Compound & Symmetry & System & Method & Remark & Result & expt. \\
\hline
orthorhombic GeS & - & sheet, 2 monolayers & PBE & - & ionization energy 4.91 eV & GeS (orthorhombic layered, Pnma): ionisation energy = 5.74 eV (XPS) \\
InGaP$_{2}$ (indium gallium phosphide) & P3m1, trigonal & (11$\bar{2}$0) surface, film thickness 10.0 Å & r2SCAN & - & mean distance to the nearest neighbour 2.388 Å; distance between the film's outermost nuclei 8.622 Å; shortest distance between two atoms 2.298 Å & - \\
hexagonal graphite (C) & - & neutral F$_\text{i}$ center, 48-atom supercell & vdW-DF-C09 & doubtful: the moment doesn't fit the electron count, so bands are partly filled on this k-mesh & net spin moment of the cell 0.556 μB; largest spin moment on one atom 0.058 μB & - \\
(11$\bar{2}$0)-oriented hexagonal LiO surface & - & film thickness 7.9 Å & PBE & - & surface energy 0.85 J/m² & - \\
MgZn2O3 & P21 & neutral Zn-on-Mg antisite, 24-atom cell, from the pure elements & MACE-MPA-0 (machine-learned potential) & - & formation energy 2.37 eV & - \\
PbGeSi & C2, monoclinic & - & PET-MAD-S 1.6 (machine-learned potential) & - & volume 27.0 Å³ per atom & - \\
HfSnO$_{4}$ (hafnium tin oxide) & Cmmm, orthorhombic & (100) surface, film thickness 16.9 Å & LDA & - & ionization energy 7.67 eV & - \\
Fe-Co-Pt-Ni compound FeCoPtNi & Pmmm, orthorhombic & Al$_\text{Ni}$ center, x_Al = 25% & LAK & - & density of states within about 0.4 eV of the Fermi level 0.378 states/eV per atom; spin polarisation near the Fermi level -43.75 %; net spin moment of the cell 23.23 μB; largest spin moment on one atom 3.207 μB & - \\
Ta$_{2}$O$_{5}$ (tantalum oxide) & Pmmn, orthorhombic & (010) surface, film thickness 6.5 Å & PBE & - & ionization energy 5.58 eV & - \\
SeS$_{2}$ & C2, monoclinic & - & r2SCAN+rVV10 & doubtful: the cell and its end members may not have kept one structure & energy of mixing from Se and S in the P3221 structure 21.14 meV/atom & - \\
Li$_{2}$TaNbO$_{6}$ (lithium tantalum niobium oxide) & R3, rhombohedral & Cd$_\text{Li}$ center (site 1 of 2), on 1 of 8 sublattice sites & PBEsol & doubtful: it includes the strain energy of another functional's geometry & substitution energy 3.62 eV & - \\
Fe-Ni compound Fe$_{5}$Ni$_{2}$ & C2/m, monoclinic & - & MACE-MPA-0 (machine-learned potential) & - & shear modulus (Hill average) 33.24 GPa; Young's modulus (Hill average) 92.30 GPa; Poisson's ratio (Hill average) 0.388; longitudinal speed of sound in a polycrystal 4.745 km/s; transverse speed of sound in a polycrystal 2.028 km/s; elastic Debye temperature 301.1 K & - \\
CdZnTe$_{2}$ (cadmium zinc telluride) & P3m1, trigonal & (11$\bar{2}$0) surface, film thickness 4.5 Å & WC & doubtful: it includes the strain energy of another functional's geometry & surface energy 0.24 J/m² & - \\
hexagonal antiperovskite Ba$_{3}$NSb & - & - & r2SCAN & doubtful & static dielectric constant 35.3 & - \\
Hf2ZrNb2S10 & Cm & sheet, 1 layer & LDA & - & work function 6.00 eV & - \\
Ga$_{4}$Al$_{2}$As$_{5}$Sb & P3m1, trigonal & Te$_\text{As}$ center (site 2 of 5), on 1 of 15 sublattice sites & PBEsol & doubtful: it includes the strain energy of another functional's geometry & substitution energy 0.86 eV & - \\
K$_{2}$RhF$_{6}$ (potassium rhodium fluoride) & P$\bar{3}$m1, trigonal & neutral H$_\text{i}$ center, 27-atom supercell & r2SCAN & - & density of states within about 0.4 eV of the Fermi level 0.244 states/eV per atom; spin polarisation near the Fermi level -83.76 %; net spin moment of the cell 2 μB; largest spin moment on one atom 0.495 μB & - \\
NiSi & - & (001) film, about 8 Å thick, with Al for the outermost Si & PBE & - & mean distance to the nearest neighbour 2.286 Å; height between the outermost atoms 7.249 Å; distance from a replaced site to the nearest atom of the rest of the film 2.338 Å & - \\
LaPd$_{2}$Ge$_{2}$ (lanthanum palladium germanide) & I4/mmm, tetragonal & (100) surface, film thickness 4.3 Å & PBEsol & - & density of states within about 0.2 eV of the Fermi level 0.838 states/eV per atom & - \\
LiSbSe2 & Cm & (010) surface, 5.6 Å film & HSE06@PBE & - & ionization energy 4.75 eV & - \\
In$_{3}$AlO$_{6}$ (indium aluminum oxide) & R3, rhombohedral & neutral V$_\text{In}$ center (site 2 of 3), 40-atom cell, μ$_{i}$ = μ$_{i}$(pure element) & optB88-vdW & doubtful: it includes the strain energy of another functional's geometry & formation energy 8.01 eV & - \\
ZrTiGe$_{2}$Si$_{2}$ & C2, monoclinic & - & PBEsol & - & shortest distance between two atoms 2.618 Å & - \\
Ni$_{2}$B (nickel boride) & I4/mcm, tetragonal & - & PBE & - & lattice constant a 4.975 Å; lattice constant c 4.264 Å & a = 4.99, c = 4.244 Å (CuAl2 type) \\
LaAlNb$_{2}$O$_{8}$ (lanthanum aluminum niobium oxide) & Cm, monoclinic & - & MACE-MPA-0 (machine-learned potential) & doubtful: it relaxed to a cell whose proportions differ from the given one's by over 8% & formation energy -2.94 eV per atom & - \\
SnPtTeSSe$_{2}$ & - & neutral Se$_\text{Pt}$ center in a sheet, 36-atom cell, μ$_{i}$ = μ$_{i}$(pure element) & PET-OMat-S (machine-learned potential) & - & formation energy 1.97 eV & - \\
SnSi$_{4}$Ge$_{5}$ & Cm, monoclinic & neutral V$_\text{Ge}$ center (site 3 of 5), 30-atom supercell & LDA & - & calculated gap between filled and empty levels 0.000 eV & - \\
Ge2Si3 & C2/m & (001) surface, 5.4 Å film, hydrogen-capped & LDA & - & ionization energy 5.28 eV & - \\
Mg-Sc compound Mg$_{2}$Sc & P6$_{3}$/mmc, hexagonal & neutral Ar$_\text{i}$ center, 24-atom simulation cell, Mg-rich chemical potentials & PBEsol & - & formation energy 4.45 eV & - \\
SnSiO4 & C2221 & - & PBEsol & - & static dielectric constant 5.5 & - \\
Hf-Zr-Ni-Sn compound HfZrNi$_{2}$Sn$_{2}$ & R3m, rhombohedral & (11$\bar{2}$0) surface, film thickness 4.3 Å & PBE & - & mean distance to the nearest neighbour 2.495 Å; distance between the film's outermost nuclei 2.576 Å; shortest distance between two atoms 2.386 Å & - \\
Cd$_{2}$STe & P3m1, trigonal & - & PET-OMat-S (machine-learned potential) & - & volume 31.0 Å³ per atom & - \\
Rb$_{12}$IClBr$_{10}$ & C2/m, monoclinic & - & PBEsol+D3 & - & electron effective mass 0.31 electron masses & - \\